DFT results

1. δ-tungsten carbide, +3% biaxial strain in the (11-20) plane: DFT-HSE06 DOS within ~0.2 eV of E_F 0.085 states/eV per atom, strain-induced change in total energy 54.17 meV atom⁻¹, mean in-plane normal stress in the tension-positive convention 26.90 GPa
2. AlLaSeS (space group Pm): DFT-r2SCAN atomic volume 23.9 Å3/atom
3. SrPdSb (strontium palladium antimonide) (space group P6̄m2), +1% uniaxial strain along [1-100]: DFT-HSE06 DOS within ~0.2 eV of E_F 0.454 states/eV per atom, mean Fermi velocity ⟨v_F⟩ 6.516 10⁵ m/s, strain-induced change in total energy 0.240 meV atom⁻¹, uniaxial stress σ (positive in tension) 0.283 GPa
4. Na₃MnH₆ (sodium manganese hydride) (space group R3̄): DFT (LDA) largest local magnetic moment (spin contribution) 2.349 μ_B
5. potassium calcium bromide (KCaBr₃) (space group Cmcm), -1.5% biaxial strain in the (001) plane: DFT-PBEsol lowest optical phonon frequency at Γ (imaginary shown as negative) 40.17 cm⁻¹
6. MgO (space group Fm-3m), +1.5% uniaxial strain along [111]: DFT-r2SCAN atomic volume 9.3 Å3/atom [experimental value: unstrained MgO (Fm-3m): volume 9.34 Å³/atom (diffraction)]
7. TlNa₂PO₄ (space group I4̄2m): HSEsol calculated direct band gap 4.712 eV
8. ZrSnNa₂SeS₃ (space group Pm): DFT-HSE06 effective mass of electrons 0.60 m_e
9. CsSbTeO₆ (space group P312): DFT-r2SCAN volumetric mass density 4.841 g cm⁻³, average nearest-neighbor distance 2.076 Å, a-axis length 5.261 Å, unit-cell edge length c 6.843 Å, mean distance between the antimony site and the 6 closest atoms 2.001 Å
10. Mg₃ZnO₄ (magnesium zinc oxide) (space group P4/mmm): PBEsol on HSE06 bands with spin–orbit coupling direction-averaged μ_e at 300 K 249.0 cm2/V·s, mobility of electrons within the basal plane at T = 300 K 257.2 cm2/V·s, electron mobility (∥ c, 300 K) 232.7 cm2/V·s, electron mobility along the stress direction at 300 K 257.2 cm2/V·s, μ_n (⊥ stress, avg., 300 K) 244.9 cm2/V·s
11. Ca-Ag-Sn compound CaAg₂Sn₃ (space group P6/mmm): MACE-MPA-0 (machine-learned potential) (remark: without LO-TO splitting) ω_max(Γ) 143 cm⁻¹
12. Ca₃SnSe₄ (calcium tin selenide) (space group P4/mmm), -2.4% biaxial strain in the (001) plane: AM05 strain-induced change in total energy 13.93 meV atom⁻¹, mean in-plane normal stress in the tension-positive convention -3.784 GPa
13. InGa3Al2Sb6 (space group Cm): DFT-PBEsol atomic volume 29.7 Å3/atom
14. manganese aluminum boride MAB phase (space group Cmmm): DFT-HSE06 DOS within ~0.4 eV of E_F 0.123 states/eV per atom, spin polarization P close to the Fermi level 72.41 %, largest local magnetic moment (spin contribution) 0.626 μ_B [experimental value: ordered moment 0.71 μB (for Mn, at 1.6 K, by neutron diffraction)]
15. Mg₃HgO₄ (magnesium mercury oxide) (space group P6̄m2): DFT-PBEsol (remark: without LO-TO splitting) ω_max(Γ) 548 cm⁻¹
16. Ti₂Rh₄Ni₂B (titanium rhodium nickel boride) (space group I4/mmm): DFT (LDA) (remark: doubtful: it includes the strain energy of another functional's geometry) heat of formation -0.64 eV per atom
17. barium indate (Ba₂In₂O₅) (space group P4/mmm): DFT-HSE06 calculated direct band gap 2.372 eV [experimental value: Ba2In2O5 (Ima2): optical gap 2.94 eV (at an unstated temperature, by diffuse reflectance spectroscopy, on a polycrystal)]
18. Sr-La compound SrLa₂ (space group I4/mmm): DFT-PBEsol c13 15.29 GPa, c33 37.48 GPa, c44 16.44 GPa, direction-averaged ω_p 2.931 eV, basal-plane Drude plasma energy ħω_p 3.370 eV, intraband plasma frequency ω_p (E ∥ c) 1.748 eV
19. Hf₃Al₂B₄ (hafnium aluminum boride) (space group R32), +0.8% uniaxial strain along [1-100]: PET-OMAD-S (machine-learned potential) (remark: without LO-TO splitting) ω_max(Γ) 733 cm⁻¹
20. Ba₂RbO₆At (space group R3̄): r²SCAN+D3(BJ)-ATM harmonic average of the effective mass of holes over crystal directions 2.049 m_e
21. β-nickel monoaluminide, -2% uniaxial strain along [110]: DFT-PBEsol lowest optical phonon frequency at Γ (imaginary shown as negative) 294.7 cm⁻¹
22. NiC₂N₂SeS (space group Cm), -1.5% uniaxial strain along [010]: rVV10 lowest optical phonon frequency at Γ (imaginary shown as negative) 104.5 cm⁻¹
23. Hf-Ti-Mn compound HfTi₄Mn (space group P1̄): DFT-r2SCAN DOS within ~0.4 eV of E_F 0.839 states/eV per atom, ω_max(Γ) of the simulation cell 299.4 cm⁻¹
24. sulvanite-type Cu3VTe4 (space group P-43m): vdW-DF atomic volume 27.9 Å3/atom